DFT results

Ge7Si5 [#8] by r2SCAN meta-GGA → unit-cell edge length a 14.62 Å, b 3.921 Å, unit-cell edge length c 9.380 Å
ordered Zr0.25Ti0.75Si2 [#38], germanium at the silicon position (next to 4 Si and 4 Ti), sublattice concentration 1/24 by r2SCAN meta-GGA → unit-cell edge length a 7.183 Å, b 3.577 Å, unit-cell edge length c 13.95 Å, doped-site bond distance d_avg, averaged over the 8 nearest neighbours 2.636 Å, relative change in volume per atom 0.531 %
GeCrTe3, 2D slab by DFT (PBEsol) → unit-cell edge length a 6.786 Å, average nearest-neighbor distance 2.584 Å, distance between the outermost atomic planes 3.402 Å, avg. distance from Cr to its 6 NNs 2.728 Å
O3-CrKS2, strontium at the potassium position, 25% Sr substitution by r2SCAN meta-GGA → unit-cell edge length a 3.733 Å, unit-cell edge length c 20.48 Å, doped-site bond distance d_avg, averaged over the 6 nearest neighbours 2.992 Å, relative change in volume per atom 0.877 %
Al3SbAs2 [#156] by DFT (PBEsol) → unit-cell edge length a 4.126 Å, unit-cell edge length c 10.13 Å
ZrSiO4 [I41/amd] by DFT (PBEsol) → unit-cell edge length a 6.618 Å, unit-cell edge length c 5.986 Å, volumetric mass density 4.644 g cm⁻³, average nearest-neighbor distance 1.715 Å, shortest interatomic distance 1.633 Å; vs experimental value: a = 6.607 Å (zircon, X-ray diffraction), density 4.7 g/cm³ (zircon, 298 K)
Pb3Se2Te [#71] by DFT (PBE) → unit-cell edge length a 4.473 Å, b 6.358 Å, unit-cell edge length c 13.44 Å, volumetric mass density 7.883 g cm⁻³, average nearest-neighbor distance 3.118 Å, shortest interatomic distance 3.098 Å
MnNbC [#30], nitrogen at the carbon position (next to 2 Mn and 4 Nb), sublattice concentration 1/8 by DFT (PBEsol) → unit-cell edge length a 5.088 Å, b 4.622 Å, unit-cell edge length c 5.910 Å, doped-site bond distance d_avg, averaged over the 6 nearest neighbours 2.076 Å, relative change in volume per atom -0.212 %
Ge2SbGaTe5 [#156], arsenic at the tellurium position (next to 3 Ga), 20% As substitution by rev-vdW-DF2 → unit-cell edge length a 4.147 Å, unit-cell edge length c 16.32 Å, doped-site bond distance d_avg, averaged over the 3 nearest neighbours 2.536 Å, relative change in volume per atom -4.878 %
rock-salt CdO by DFT (PBE) → unit-cell edge length a 4.783 Å, volumetric mass density 7.796 g cm⁻³, average nearest-neighbor distance 2.391 Å, shortest interatomic distance 2.391 Å; vs experimental value: a = 4.7 Å, density 8.1 g/cm³ (298 K)
GeSiN2O [#8] by DFT-LDA → unit-cell edge length a 5.607 Å, b 9.058 Å, unit-cell edge length c 4.967 Å, volumetric mass density 3.811 g cm⁻³, average nearest-neighbor distance 1.702 Å, β (conventional cell) 90.49 degrees
antifluorite Rb2Te, phosphorus at the tellurium position, sublattice concentration 1/8 by r2SCAN meta-GGA → unit-cell edge length a 8.508 Å, doped-site bond distance d_avg, averaged over the 8 nearest neighbours 3.599 Å, relative change in volume per atom -1.634 %
CrB-type CaSi by DFT (PBEsol) → unit-cell edge length a 4.485 Å, b 10.66 Å, unit-cell edge length c 3.869 Å, volumetric mass density 2.447 g cm⁻³, average nearest-neighbor distance 2.745 Å, shortest interatomic distance 2.435 Å; vs experimental value: a = 4.59, b = 10.795, c = 3.91 Å (diffraction, on the paper's own axes), density 2.32 g/cm³ (orthorhombic)
SnSSe, 2D slab by DFT (PBEsol) → unit-cell edge length a 3.723 Å, b 19.30 Å, distance between the outermost atomic planes 3.285 Å
CdH2 [#225] by r2SCAN meta-GGA → unit-cell edge length a 5.056 Å, volumetric mass density 5.881 g cm⁻³, average nearest-neighbor distance 2.189 Å, shortest interatomic distance 2.189 Å
tetradymite-type Bi2Se2Te by PBE+D3(BJ) → unit-cell edge length a 4.231 Å, unit-cell edge length c 28.83 Å, volumetric mass density 7.840 g cm⁻³, average nearest-neighbor distance 2.947 Å, mean spacing of neighbouring layers 9.611 Å; vs experimental value: a = 4.183, c = 29.137 Å (diffraction), density 7.94 g/cm³ (tetradymite structure, from X-ray cell)
CsLaSi4 [C2221] by DFT (PBEsol) → unit-cell edge length a 9.252 Å, b 9.627 Å, unit-cell edge length c 6.438 Å, volumetric mass density 4.450 g cm⁻³, average nearest-neighbor distance 2.675 Å, shortest interatomic distance 2.371 Å
AlGa2In2Sb5 [#160], cadmium at the aluminum position, sublattice concentration 1/4 by r2SCAN meta-GGA → unit-cell edge length a 4.464 Å, unit-cell edge length c 55.06 Å, doped-site bond distance d_avg, averaged over the 4 nearest neighbours 2.783 Å, relative change in volume per atom 0.485 %
WTa2Si6 [#21] by r2SCAN meta-GGA → unit-cell edge length a 4.711 Å, b 8.245 Å, unit-cell edge length c 6.519 Å
Ni2LaB2C [#139] by DFT (PBEsol) → unit-cell edge length a 3.750 Å, unit-cell edge length c 9.708 Å, volumetric mass density 7.052 g cm⁻³, average nearest-neighbor distance 1.887 Å, shortest interatomic distance 1.493 Å; vs experimental value: a = 3.793 Å (298 K)
Ga8PAs6Sb [Pmm2] by DFT (PBEsol) → unit-cell edge length a 8.057 Å, b 8.060 Å, unit-cell edge length c 5.670 Å
In2MgS4 [#227] by DFT (PBE) → unit-cell edge length a 10.88 Å, volumetric mass density 3.938 g cm⁻³, average nearest-neighbor distance 2.535 Å, avg. distance from Mg to its 4 NNs 2.490 Å; vs experimental value: a = 10.687 Å (spinel), density 4.132 g/cm³ (spinel, X-ray density)
Nb3Zr2C2N3 [#8] by DFT (PBEsol) → unit-cell edge length a 10.50 Å, b 3.197 Å, unit-cell edge length c 7.744 Å, volumetric mass density 7.743 g cm⁻³, average nearest-neighbor distance 2.199 Å, β (conventional cell) 119.5 degrees
NiCo3Si8 [#65] by DFT (PBEsol) → unit-cell edge length a 7.537 Å, b 10.64 Å, unit-cell edge length c 3.757 Å